BaPt (space group P63/mmc), species: O2
functional: DFT-r2SCAN
energy released on O₂ uptake: 9.34 eV per molecule
first-step gravimetric O₂ capacity: 1.6 %

LiCs₂PS₄ (space group Imm2)
functional: DFT-r2SCAN
net spin moment: 0.00 μ_B/atom

Hg₄Mg₆Sr₅P₁₀ (space group C2/m)
functional: DFT-r2SCAN
electron band mass: 0.44 m₀

SrLiH₂I (space group P4mm)
functional: DFT-r2SCAN
atomic volume: 22.2 Å³/atom

TaLaRa₂O₆ (space group C2/m)
functional: G0W0@r2SCAN
minimum over k of Ec(k) − Ev(k) in r2SCAN-based G0W0: 5.38 eV
r2SCAN-based G0W0 direct–fundamental gap difference: 0.05 eV

SnSb₂Br₂ (space group R-3m)
functional: rev-vdW-DF2
formation energy from the elements: -0.42 eV per atom

Mg₃Sb₂ (space group P-3m1)
functional: DFT-r2SCAN
ρ_calc: 4.01 g/cm3
energy relative to the most stable decomposition products: 21 meV atom⁻¹
atomisation energy per atom: 2.54 eV per atom
observed: density 4.088 g/cm³ (298 K)

rhombohedral NbScPb₂O₆ (space group R3m)
functional: the Bethe-Salpeter equation (on r2SCAN's bands)
BSE binding energy of the lowest singlet exciton: 0.276 eV

Cu₂CaSi₂ (space group I4/mmm), pair: Cu Si
functional: PET-MAD, in a cluster expansion on structures that the potential relaxed and DFT didn't
order–disorder Tc (MLIP cluster expansion): 2696 K
anti-site defect concentration at T = 1000 K (MLIP-trained CE): 0.0 %
energy of ordering from the cluster expansion of a machine-learned force field: 166 meV atom⁻¹

Sn₂InCl₅ (space group P2₁/c)
functional: DFT-r2SCAN
pressure coefficient of the mean refractive index: 142.97 10⁻³ per GPa
largest stress-optical coefficient: 56.1 per TPa
maximum M2 (longitudinal acoustic mode): 455.07 10⁻¹⁵ s³/kg
largest Brillouin scattering figure of merit n⁷p²/ρv: 2624.1 10⁻⁹ m² s/kg

ZnPd₂Mg (space group P4/mmm)
functional: DFT-r2SCAN
ρ_calc: 8.50 g/cm3
energy relative to the most stable decomposition products: 14 meV atom⁻¹
atomisation energy per atom: 3.50 eV per atom
N(EF): 0.23 per eV per atom

CaNH (space group Pnma)
functional: DFT-r2SCAN
remark: without LO-TO splitting
highest phonon wavenumber at q = 0 (without LO–TO splitting): 3378 cm^-1

Li2ZrTeO6 (space group R3)
functional: DFT-HSE06
calculated direct gap Eg^dir: 5.27 eV

Li2BeSiS4 (space group I-42m)
functional: DFT-r2SCAN
atomic volume: 17.6 Å³/atom

ThCuKTeS₂ (space group Cmcm)
functional: DFT-HSE06
calculated VBM–CBM gap: 2.11 eV

TbH₂ (space group Fm-3m)
functional: DFT-r2SCAN
ρ_calc: 7.51 g/cm3
energy relative to the most stable decomposition products: -26 meV atom⁻¹
N(EF): 0.22 per eV per atom
observed: density 7.4 g/cm³ (fluorite)

Ga₂Te₃ (space group Cc)
functional: r2SCAN+rVV10
formation energy from the elements: -0.38 eV per atom
observed: Ga2Te3 (F-43m): formation enthalpy -199 kJ/mol (298 K, calorimetry)

YKGe₄ (space group R-3m)
functional: DFT-PBEsol
minimum eigenvalue of the electron-phonon resistivity tensor ρe-ph at room temperature: 33.28 uOhm cm
ratio of the resistivity along the least conductive direction to that along the most conductive: 16.89
phonon-limited electrical resistivity at 77 K from the Ziman formula: 7.90 uOhm cm
temperature coefficient of resistivity (TCR) due to electron-phonon scattering at room temperature: 0.36 % per K
τ_Drude(300 K): 16.2 fs
ħω_p (PBEsol): 2.50 eV

AlYC (space group Cmcm)
functional: DFT-PBEsol
atomic volume: 16.0 Å³/atom

Al₃Ir (space group P6₃/mmc)
functional: DFT-r2SCAN
ρ_calc: 7.42 g/cm3
energy relative to the most stable decomposition products: -15 meV atom⁻¹
atomisation energy per atom: 5.22 eV per atom
N(EF): 0.22 per eV per atom

BiCsF₆ (space group Cmmm)
functional: a learned potential, harmonic, on a structure that the potential relaxed and DFT didn't
lowest zone-center optical phonon frequency (MLIP, imaginary shown as negative): -43 cm^-1
ML-potential frequency of the top Gamma-point phonon excluding the LO shift: 604 cm^-1
lowest phonon frequency at cell-doubling wavevectors from a machine-learning potential (negative if imaginary): -51 cm^-1
most negative phonon frequency (MLIP, 0 if no imaginary modes): -51 cm^-1
highest phonon frequency from a machine-learned interatomic potential: 625 cm^-1

Ti₂K₂O₅ (space group C2/m)
functional: DFT-HSE06
formation energy from the elements: -2.79 eV per atom

LaPO₄ (space group P6₂22), temperature: 300
functional: Boltzmann equation in PET-MAD, on a structure that the potential relaxed and DFT didn't
mean LTC at room temperature (phonon Boltzmann equation, machine-learned force field): 2.45 W/mK
largest principal value of the lattice thermal conductivity tensor at room temperature (machine learning interatomic potential, phonon BTE): 3.90 W/mK
lattice thermal conductivity along the least conductive direction at room temperature (BTE, machine-learned potential): 1.73 W/mK
ratio of largest to smallest principal lattice thermal conductivity at room temperature from the phonon Boltzmann equation with a machine-learnt potential: 2.26
isotopically pure mean κL at room temperature (MLIP, BTE): 2.48 W/mK
MLIP-BTE average phonon linewidth normalized by frequency at room temperature: 2.5 %
observed: LaPO4 (P21/c): thermal conductivity 3.61 W/(m K) (polycrystal, 298 K, from thermal diffusivity)

Ni₃K₂S₄ (space group Fddd), temperature: 300
functional: Boltzmann equation in PET-OMat, on a structure that the potential relaxed and DFT didn't
mean LTC at room temperature (phonon Boltzmann equation, machine-learned force field): 1.51 W/mK
largest principal value of the lattice thermal conductivity tensor at room temperature (machine learning interatomic potential, phonon BTE): 2.21 W/mK
lattice thermal conductivity along the least conductive direction at room temperature (BTE, machine-learned potential): 0.29 W/mK
ratio of largest to smallest principal lattice thermal conductivity at room temperature from the phonon Boltzmann equation with a machine-learnt potential: 7.61
isotopically pure mean κL at room temperature (MLIP, BTE): 1.54 W/mK
MLIP-BTE average phonon linewidth normalized by frequency at room temperature: 2.4 %

Al₄AuRh (space group I4₁/amd)
functional: DFT-r2SCAN
formation energy from the elements: -0.61 eV per atom

Zn₂Pd₅Pr (space group I4/mmm)
functional: DFT-PBEsol
bulk elastic modulus: 143 GPa

RuBaC (space group P4₂/mmc)
functional: the learned potential PET-MAD, at its own relaxed structure and not DFT's
mean atomic volume of the MLFF-optimized structure: 21.82 Å³/atom
MLFF-predicted E_form after MLFF relaxation: 0.374 eV per atom
formation energy with respect to competing phases, with relaxations and energies from the same ML interatomic potential: 436 meV atom⁻¹

PbIF (space group Pnma)
functional: r2SCAN, of the electrons alone
birefringence Δn: 0.097
refr. index: 2.346

La2InGe2 (space group P4/mbm)
functional: DFT-r2SCAN
ρ_calc: 6.73 g/cm3
energy relative to the most stable decomposition products: -42 meV atom⁻¹
atomisation energy per atom: 4.47 eV per atom
N(EF): 0.47 per eV per atom

CdCl (space group C2/m)
functional: r2SCAN+rVV10
lowest zone-center optical phonon frequency: 33 cm^-1
highest optical phonon frequency for q → 0 including the nonanalytic term: 231 cm^-1

MoSn₂S₂ (space group P-6m2)
functional: r2SCAN+rVV10
difference between the maximum and minimum plasma frequencies: 6.88 eV

BeP₂N₄ (space group R-3)
functional: DFT-r2SCAN
electronic part of the relative permittivity (εel): 4.21
minimum optical vibrational frequency: 200 cm^-1
highest optical phonon frequency for q → 0 including the nonanalytic term: 1243 cm^-1
polar coupling factor 1/ε(∞) − 1/ε(0): 0.116